Simulation summary

Within r2SCAN, trigonal Mg2Y3Sn in P-3m1 is found to have an electronic density of states near the Fermi level (within about 0.2 eV) of 0.598 states/eV per atom.

Experimentally, Co4N (Pm-3m) has an ordered moment of 1.43 μB (film, for Co, 300 K, XMCD). Co4N in Pm-3m was studied in PBEsol, where its electronic density of states near the Fermi level (within about 0.2 eV) equals 1.348 states/eV per atom, its degree of spin polarisation around EF equals -78.79 % and its maximum site-projected spin moment equals 1.899 μ_B.

Within LDA (VWN), cubic Nb6MnMg in Pm-3 (-0.8% strain applied along the [111] axis) (remark: doubtful) is found to have an electronic density of states near the Fermi level (within about 0.2 eV) of 0.765 states/eV per atom.

hexagonal BaAu3Cu2 in P6/mmm (same cell size and shape as BaPt3Cu2) was studied in r2SCAN, where its electronic density of states near the Fermi level (within about 0.2 eV) equals 0.403 states/eV per atom, its Voigt–Reuss–Hill shear modulus equals 42.10 GPa, its aggregate Young's modulus Y (VRH) equals 115.5 GPa, its elastic constant C11 equals 196.7 GPa, its elastic constant C12 equals 121.5 GPa and its elastic constant C13 equals 122.2 GPa.

orthorhombic CrFe3PtNi in Pmm2 (external pressure of 2.5 GPa) was studied in GAM (remark: doubtful), where its electronic density of states near the Fermi level (within about 0.2 eV) equals 0.677 states/eV per atom, its degree of spin polarisation around EF equals -20.33 % and its maximum site-projected spin moment equals 2.915 μ_B.

Within MS-B86bl, trigonal PdPtCoTe6 in P312 is found to have an electronic density of states near the Fermi level (within about 0.2 eV) of 0.313 states/eV per atom.

hexagonal Mg2RhAl in P63/mmc was studied in LDA, where its electronic density of states near the Fermi level (within about 0.2 eV) equals 0.565 states/eV per atom.

tetragonal Co5CuGa4 in P4/mmm was studied in GAM, where its electronic density of states near the Fermi level (within about 0.2 eV) equals 0.740 states/eV per atom, its degree of spin polarisation around EF equals -54.78 % and its maximum site-projected spin moment equals 0.997 μ_B.

Within r2SCAN, Cr8Ni in I4/mmm is found to have an electronic density of states near the Fermi level (within about 0.2 eV) of 1.095 states/eV per atom.

Within r2SCAN, tetragonal Zr2CrAg in P4/mmm (ε_biax = -2% in the (001) plane) is found to have an electronic density of states near the Fermi level (within about 0.2 eV) of 0.935 states/eV per atom, an average band velocity magnitude at EF of 3.205 10⁵ m/s and a half-trace of the in-plane stress tensor (compression negative) of -2.475 GPa.

Within HSE06, tetragonal CaAg6Sn2 in P4/mmm is found to have an electronic density of states near the Fermi level (within about 0.2 eV) of 0.219 states/eV per atom.

Within r²SCAN-L, monoclinic NbZrSe2Te2 in Cm is found to have an electronic density of states near the Fermi level (within about 0.2 eV) of 0.563 states/eV per atom.